Calculated properties

Task: estimate the PET-OMat-S (machine-learned potential) result for CuPt-ordered Ga₂AsP (R3m, No. 160).
Answer: directionally averaged lattice thermal conductivity κL at 300 K 30.30 W/(m K), κ_lat ⊥ c at 300 K 31.02 W/(m K), phonon thermal conductivity along the c-axis at 300 K 28.87 W/(m K) and direction-averaged lattice contribution to the thermal conductivity at 300 K with every element isotopically pure 31.01 W/(m K)
As measured, GaP0.5As0.5 (alloy, F-43m) has a thermal conductivity of 0.14 W/(cm K) (polycrystal, 273 K, Te-, Se- or Si-doped, n = 2-4e18 cm-3).

Q: What does r2SCAN give for LiCN (Pnma)?
A: The V/N is 17 Å^3/atom.
Experimentally, it has a volume of 17.69 Å³/atom (diffraction).

Task: estimate the r²SCAN+rVV10 result for SrCa₃Rh (Pm3̄m, No. 221).
Answer: V/N 36 Å^3/atom

Q: What does PBEsol give for Mg2CuSn (P4/mmm) (on the lattice of Mg2AuSn)?
A: The density of states N(E) averaged over approximately EF ± 0.2 eV is 0.360 states/eV per atom, the direction-averaged Drude plasma frequency is 8.434 eV, the in-plane Drude plasma frequency is 8.666 eV, the Drude plasma frequency for light polarized along c is 7.948 eV, the (ρλ)_avg over directions is 8.875 10⁻¹⁶ Ω m² and the resistivity–mean free path product in the basal plane is 8.570 10⁻¹⁶ Ω m².

Q: What does r2SCAN give for InGa₃N₄ (R3m, No. 160) (remark: without LO-TO splitting)?
A: The highest phonon wavenumber at q = 0 (without LO–TO splitting) is 729 cm^-1.

Q: What does SCAN+rVV10 give for CsBe4As3 (P4/mmm)?
A: The hole effective mass (harmonic mean over directions) is 0.270 m0.

Q: What does PET-OMat-S (machine-learned potential) give for SrCa₃Rh₆Mg₂ (R3m, No. 160)?
A: The V/N is 19 Å^3/atom.

Task: estimate the r2SCAN result for Ba₂ZnCuP₂ (P6̄m2, No. 187).
Answer: heat of formation -0.9 eV per atom